First-principles data

crystal  space group  case  method  remark  volume [Å³ per atom]  lab value
Pt3PdGe2Si2  Pm  -  DFT (r2SCAN)  -  16  -
VCrC  P21212  -  DFT-PBE  -  10  -
Fe  Fm-3m  -  DFT (LDA)  doubtful  10  volume 11.58 Å³/atom (diffraction)
InGaS2  P-6m2  at 2 GPa  DFT (LDA)  -  22  -
MnCoGeSi  P21  -  DFT-PBEsol  -  12  -
Y2Sc3N5  I4/mmm  -  DFT-PBEsol  -  13  -
PbZrO3  P4mm  -  DFT-PBE  -  15  PbZrO3 (Pbam): volume 14.27 Å³/atom (100 K, diffraction)
Hf3NbN4  Pm-3m  -  SevenNet-l3i5 (machine-learned potential)  -  11  -
Cs2AuTlI6  P4/mmm  at 4 GPa  DFT-PBEsol  -  36  -
K5AgS3  P-62m  -  PW91  -  33  -
SmY  P4/mmm  -  DFT-PBEsol  -  32  -
ordered InP0.5Sb0.5  P3m1  -  SevenNet-0 (machine-learned potential)  -  31  -
hexagonal gallium phosphide  -  -  PBE+D2  -  20  GaP (F-43m): volume 20.24 Å³/atom (diffraction)
Ba3HfTi2O9  Pmm2  -0.8% biaxial strain in the (001) plane  MACE-MPA-0 (machine-learned potential)  -  14  -
MgCdZn2S4  Pm  -  DFT-PBEsol  -  21  -
ordered Si0.25Ge0.75C  P-43m  -1.5% biaxial strain in the (111) plane  MACE-MPA-0 (machine-learned potential)  -  12  -
ZrTiTa2Ir4Si4  Pm  -3% biaxial strain in the (001) plane  PET-OMAD-S (machine-learned potential)  -  14  -
ordered Zr0.25Ti0.75O2  C222  -2.4% uniaxial strain along [001]  rigid-ion Morse (force field)  -  12  -
barium orthoplumbate  Pbam  -  RPBE  -  19  Ba2PbO4 (I4/mmm): volume 17.53 Å³/atom (diffraction)
ruthenium  -  at 2 GPa  revTPSS  -  13  Ru (P63/mmc) at ambient pressure: volume 13.55 Å³/atom (diffraction)
In4NPAs2  Cm  -  PET-OMAD-S (machine-learned potential)  -  24  -
ordered In0.25Ga0.75N  Cm  -0.5% biaxial strain in the (100) plane  DFT-PBE  -  13  -
Ga3NAs2  P3m1  -  DFT-PBEsol  -  19  -
LiCdPtSn  F-43m  -  DFT-PBEsol  -  17  -